First-principles data

| compound | space group | case | expt. | theory | remark | highest zone-center phonon frequency [cm-1] |
|---|---|---|---|---|---|---|
| Sn₃PbSi₂ | Imm2 | biaxial ε∥ = +2.4%, (100) plane | - | GGA-PBEsol | without LO-TO splitting | 309 |
| MgZn5S4Se2 | P3m1 | -1% biaxial strain in the (0001) plane | - | r²SCAN | without LO-TO splitting | 398 |
| TlHfS₂Cl | P2₁/m | ε = +3% along [010], all other strain components zero | - | r²SCAN | without LO-TO splitting | 329 |
| Y₄ZrCu | P4/mmm | - | - | GGA-PBEsol | without LO-TO splitting | 147 |
| As2S5 | Fdd2 | - | - | LDA | without LO-TO splitting | 502 |
| Ba₂RhCu₂ | R3̄m | - | - | GGA-PBEsol | without LO-TO splitting | 219 |
| NbWSSe3 | P3m1 | at 8 GPa | - | r2SCAN+D3(BJ) | without LO-TO splitting | 425 |
| MgRuPdIn | F4̄3m | - | - | HSE | without LO-TO splitting | 278 |
| Cu2CdSiS4 | Pmn21 | at 5 GPa | - | GGA-PBEsol | without LO-TO splitting | 545 |
| In₃Ga₂P₂Sb₃ | C2 | biaxially strained by +1.6% in the (010) plane, cell otherwise fixed | - | MACE-MPA-0 (machine-learned potential) | without LO-TO splitting | 306 |
| Hg₂Be₂SSe₃ | P3m1 | - | - | r²SCAN | without LO-TO splitting | 606 |
| Ag₂CdSiSSe₃ | Cm | - | - | PET-OMat-S (machine-learned potential) | without LO-TO splitting | 446 |
| 9R-ZnS | R3m | - | ZnS (F-43m): highest zone-centre phonon 277 cm⁻¹ (Raman scattering at room temperature) | GGA-PBEsol | without LO-TO splitting | 337 |
| HgSbAs | P3m1 | - | - | PET-OMAD-S (machine-learned potential) | without LO-TO splitting | 178 |
| MgVGe | P4/nmm | - | - | SevenNet-l3i5 (machine-learned potential) | without LO-TO splitting | 280 |
| Hf₂TaNbGe₂ | Immm | shear strain of +4.5% between the [001] and [010] directions | - | GGA-PBEsol | without LO-TO splitting | 283 |